| Formula | Case | experiment | Functional | Result |
|---|---|---|---|---|
| NiAs-type MoN | (0001)-plane biaxial strain: +2.25% | - | r²SCAN | density of states within about 0.2 eV of the Fermi level 0.470 states/eV per atom; mean Fermi velocity 6.891 10⁵ m/s; energy relative to the unstrained cell 20.18 meV/atom; mean in-plane stress, positive in tension 13.61 GPa |
| simple cubic Sn | - | Sn (I41/amd): volume = 27.06 Å³/atom (298 K, diffraction) | rSCAN | volume 28.6 Å³/atom |